Computed values

When RbNbF3 in Pm-3m (-1.2% uniaxial strain along [110]) is calculated with PBE, the mean density of states in a window of roughly ±0.2 eV centred on EF is 1.230 states/eV per atom, the total energy per atom referenced to zero strain is 0.038 meV per atom and the uniaxial tensile stress (negative in compression) is 0.058 GPa.
When In4Te2SeS in P3m1 is calculated with HSE06@PBE, the theoretical Eg^dir is 0.259 eV.
We ran MACE-MPA-0 (machine-learned potential) on ScInSi2O7 in C2 (+3% uniaxial strain along [010]) and found that its cell volume per atom is 12 Å³ per atom.
When CdInS2Cl in P2/m is calculated with r2SCAN, the cell volume per atom is 24 Å³ per atom.
We ran PBEsol on ordered W0.5Mo0.5O3 in C2/m (remark: doubtful: it includes the strain energy of another functional's geometry) and found that its heat of formation is -2.0 eV atom⁻¹.
When TiNbC2 in P4/mmm (+1.5% biaxial strain in the (001) plane) is calculated with r2SCAN, the theoretical band gap Eg is 0.0 eV.
We ran r2SCAN+rVV10 on Ta2O5 in Cmmm (+1% biaxial strain in the (100) plane, other dimensions held) and found that its theoretical Eg^dir is 3.207 eV. In experiments on unstrained Ta2O5 (Amm2), the band gap is 4.0 eV (powder, diffuse reflectance).
We ran PBE+D3(BJ) on TiMoSe4 in P-6m2 (-1.5% uniaxial strain along [0001]) and found that its mean ε_trans is 0.121 %.